First-principles data

ScZrTe (P4/nmm) by DFT-PBEsol (remark: without LO-TO splitting) => highest optical phonon frequency at Γ 260 cm^-1
Sc5PdNi4 (P4/mmm), (110) surface, 6.7 Å film by DFT-HSE06 => computed VBM–CBM gap 0.0 eV
triclinic ordered Cd₀.₅Hg₀.₅C₂N₂Se₂ (P1, No. 1), I_Se defect, substituted fraction x = 1/8 by DFT-HSE06 => computed width of the largest electronic gap close to E_F 1.549 eV, computed HOMO-LUMO gap 0.688 eV, total magnetic moment per cell 1 Bohr magnetons, maximum spin magnetic moment on a single atom 0.292 Bohr magnetons
orthorhombic CsPO₂H₂(100) slab (Pnma, No. 62), 12.7-Å-thick slab by rSCAN (remark: doubtful: it includes the strain energy of another functional's geometry) => specific surface energy 0.2 J/m²
orthorhombic CsCuS (Cmcm, No. 63) by DD-r2SCANH => computed width of the largest electronic gap close to E_F 3.733 eV, computed HOMO-LUMO gap 3.733 eV
rhombohedral MnCr₂GeSe₆ (R3, No. 146), Xeᵢ⁰ defect, 30-site supercell by DFT-r2SCAN => maximum host-atom displacement 1.815 Å
monoclinic ordered Mg₀.₅Zn₀.₅S₀.₇₅Te₀.₂₅(010) slab (Cm, No. 8), 10.0-Å-thick slab by DFT-r2SCAN => ionization energy 6.1 eV
monoclinic ordered In₀.₇₅Ga₀.₂₅P (Pm, No. 6), Fe_Ga defect, substituted fraction x = 1/4 by DFT-r2SCAN => length of lattice vector a 6.714 Å, length of lattice vector b 4.084 Å, c-axis length 7.080 Å, avg. dopant–NN distance (4 neighbors) 2.379 Å, volume change per atom -0.182 %
TiCoGe (Pnma), (100) surface, 12.3 Å film by DFT-PBEsol => DOS near E_F (about ±0.2 eV) 0.682 states/eV per atom
trigonal SnSb₄Te₇ (P3̄m1, No. 164) by r2SCAN+rVV10 => length of lattice vector a 4.317 Å, c-axis length 24.20 Å; vs measured: a = 4.295, c = 23.973 Å (powder, X-ray diffraction)
triclinic SrMg₅SeS₅ (P1, No. 1) by GLLB-SC (remark: doubtful) => m_e* 0.50 m_0
Al by DFT-r2SCAN => DOS near E_F (about ±0.2 eV) 0.368 states/eV per atom, mean Fermi velocity ⟨v_F⟩ 14.87 10⁵ m/s